Simulation summary

HSEsol gives Ti5Al4 (P63/mcm) (on the lattice of Zr5Al4) (remark: doubtful) a magnetic moment of 0.42 μB/atom. DFT (PBEsol) gives Gd4Fe3ReSi4 (I-42m, no. 121) a magnetic moment of 2.48 μB/atom. r2SCAN meta-GGA predicts that GdCoPb5 (P4/mmm, no. 123) has a magnetic moment of 1.20 μB/atom. HSE12s predicts that VTe (Cmcm, no. 63) (+2% isotropic strain within the (001) plane) has a magnetic moment of 0.00 μB/atom. TASK predicts that B20 CrGe (P213) (at 3 GPa) has a magnetic moment of 0.99 μB/atom. r2SCAN meta-GGA predicts that LaMnSi2 (Cmcm, no. 63) (remark: doubtful: the cell isn't fully relaxed) has a magnetic moment of 0.79 μB/atom. Experimentally, it has a net moment of 0.45 μB/atom (extrapolated to infinite field, at 4.2 K, by magnetic measurements, on a polycrystal). r2SCAN meta-GGA predicts that Fe5Sn (P-3m1, no. 164) (-4.5% isotropic strain within the (0001) plane) has a magnetic moment of 2.10 μB/atom. DFT (PBEsol) gives MnFeCo2Ni (Fmm2, no. 42) (-1.2% isotropic strain within the (001) plane) a magnetic moment of 1.44 μB/atom. r2SCAN meta-GGA gives MnZnF4 (P1, no. 1) (remark: not the ground state) a magnetic moment of 0.83 μB/atom. vdW-DF-C09 gives BiMnO3 (R3, no. 146) (remark: not the ground state) a magnetic moment of 0.20 μB/atom. When BiMnO3 (perovskite) is measured, the saturation moment per atom is 0.72 μB. DFT (PBEsol) gives CrSO4 (C2/c, no. 15) a magnetic moment of 0.67 μB/atom. r2SCAN meta-GGA gives MnCr2B4 (Immm) a magnetic moment of 0.50 μB/atom. DFT (PBEsol) gives Mo2Co5Rh (Amm2, no. 38) (+2% isotropic strain within the (010) plane) a magnetic moment of 0.23 μB/atom. r2SCAN meta-GGA predicts that Mo5CoPd3Pt (Pmm2) has a magnetic moment of 0.15 μB/atom. HSE06 hybrid DFT predicts that fcc Co (-2% uniaxial strain parallel to [001]) has a magnetic moment of 1.83 μB/atom. Experiment gives unstrained Co (fcc, Fm-3m) a saturation moment per atom of 1.7 μB (bulk phase value). DFT (PBEsol) predicts that Cr6FeCo5 (Immm, no. 71) has a magnetic moment of 1.36 μB/atom.